First-principles data

Compound, Space group, Case, Functional, Remark, Result, measured
NbC, P-6m2, -, PET-OMat-S (machine-learned potential), -, average volume per atom 11.8 Å³ per atom, NbC (Fm-3m): volume 11.16 Å³/atom (diffraction)
MoS3, -, sheet, hybrid DFT (HSE06), -, IP 6.60 eV, -
monoclinic RuZrSr2O6, C2/m, +2% [100] uniaxial strain, DFT (PBEsol), -, net spin moment 0.20 μ_B/atom, -
orthorhombic MgCaF4, Cmmm, +1.2% [100] uniaxial strain, DFT-LDA, -, average volume per atom 13.0 Å³ per atom, -
Mg16GdAl12, R3m, -, PBE+U, -, formation enthalpy -0.07 eV per atom, -
tetragonal VSrO2Se, P4/mmm, -, PW91, -, density of states within about 0.2 eV of the Fermi energy 0.460 states/eV per atom, -
tetragonal Hg2ZnCdTe4, P-42m, +3% [001] uniaxial strain, DFT (PBEsol), -, lowest zone-centre optic mode frequency (negative when imaginary) 18.36 cm-1, -
WMoS4, P-6m2, -, rVV10, -, average volume per atom 18.6 Å³ per atom, -
triclinic SnGeSi6, P1, "ordering with P1 symmetry, 67% of pairs unlike", GFN1-xTB (tight binding), -, energy relative to the ordered Cm structure -0.737 meV per atom, -
trigonal GaSbBN3, P3m1, using the GaAlBN3 cell parameters, rev-vdW-DF2, -, density of states within about 0.4 eV of the Fermi energy 0.110 states/eV per atom, -
cubic In3SrNaP4, P-43m, -, DFT (r2SCAN), -, calculated band gap 0.64 eV, -
monoclinic IrHf2ZrSi4, Pm, -, DFT (PBEsol), -, density of states within about 0.2 eV of the Fermi energy 0.375 states/eV per atom, -
K4ZnP2, R-3m, on the lattice of K4CdP2, DFT (PBEsol), -, lowest zone-centre optic mode frequency (negative when imaginary) 55.71 cm-1, -
rhombohedral SnTiPbSrO6, R3m, "uniaxial ε_[0001] = +1.5%, ε⊥ = 0", DFT (PBE), -, average nearest-neighbour interatomic distance 2.134 Å; shortest Sr nearest-neighbour distance 2.795 Å; first-shell Sr bond distance (max.) 2.992 Å, -
Ag3Cd, Pnnm, +0.5% biaxial strain in the (100) plane, DFT (PBEsol), -, first-shell Ag bond distance (max.) 2.957 Å; strain perpendicular to the (100) plane -0.507 %, -
monoclinic Zr3CN2, C2/m, -, vdW-DF-cx, -, calculated band gap 0.00 eV, -
triclinic InAlSc8N10, P-1, -, DFT (PBE), -, formation enthalpy -1.57 eV per atom, -
tetragonal TaRuCa2O6, I4/m, -, DFT (r2SCAN), -, net spin moment 0.10 μ_B/atom, -
GaAl5P6, Cm, +2% biaxial strain in the (100) plane, DFT (PBEsol), -, directionally averaged hole effective mass (harmonic mean) 0.319 m_0; strain energy 6.189 meV per atom; average in-plane stress (tensile positive) 2.407 GPa, -
Cs2AlGaS4, C2, +2.4% biaxial strain in the (001) plane, HSE06@PBE, -, calculated minimum direct energy gap 4.206 eV, -
monoclinic Sn4Ge4SeTe7, Cm, -2.25% (100) biaxial strain, DFT (PBEsol), -, average volume per atom 27.9 Å³ per atom, -
α-BeCl2, Ibam, "+4.5% uniaxial strain along [001], other dimensions held", r2SCAN+D3(BJ), -, directionally averaged hole effective mass (harmonic mean) 2.624 m_0; strain energy 9.529 meV per atom; uniaxial stress σ (positive in tension) 3.396 GPa, -
PbMnI4, R-3m, on the lattice of PbCdI4, DFT-LDA, -, largest atomic spin magnetic moment 4.761 μ_B, -
TiN, -, -, MACE-MPA-0 (machine-learned potential), -, isotropic shear modulus μ (Hill approximation) 163.9 GPa; E_Hill 401.4 GPa; c11 542.7 GPa; c12 92.25 GPa; c44 132.3 GPa; νH 0.224, "shear modulus 173 GPa (Brillouin scattering), Young's modulus 450 GPa (298 K), C11 625 GPa (cubic), C12 165 GPa (cubic), C44 163 GPa (cubic), Poisson's ratio 0.25"
hexagonal TaNi6GeSi, P-6, -, DFT-LDA, doubtful: it includes the strain energy of another functional's geometry, formation enthalpy -0.30 eV per atom, -
orthorhombic TaAlO4, Cmmm, P = 9 GPa, DFT (PBEsol), -, lowest zone-centre optic mode frequency (negative when imaginary) 120.1 cm-1, -
orthorhombic SnHgMn2, Pmmm, +3% (100) biaxial strain, DFT (PBE), -, first-shell Sn bond distance (max.) 3.156 Å; strain perpendicular to the (100) plane -3.032 %, -
orthorhombic MoWGeSi3, Amm2, -1.5% [010] uniaxial strain, DFT (PBE), -, strain energy 4.186 meV per atom; uniaxial stress σ (positive in tension) -6.458 GPa, -
trigonal Sn2InPd, P-3m1, -2.4% (10-10) biaxial strain, PET-OMat-S (machine-learned potential), -, average volume per atom 24.6 Å³ per atom, -
tetragonal In2AsSb, P-4m2, -, PET-OMAD-S (machine-learned potential), -, average volume per atom 31.4 Å³ per atom, -
rhombohedral PbGaTe, R-3m, -, r2SCAN+rVV10, -, density of states within about 0.2 eV of the Fermi energy 0.484 states/eV per atom, -
CaCuSnO4, I4mm, at 6 GPa, DFT (PBEsol), -, lattice parameter a 3.731 Å; length of lattice vector c 11.24 Å; density 6.077 g cm⁻³; average nearest-neighbour interatomic distance 2.024 Å; shortest O nearest-neighbour distance 1.872 Å; first-shell O bond distance (max.) 2.272 Å, -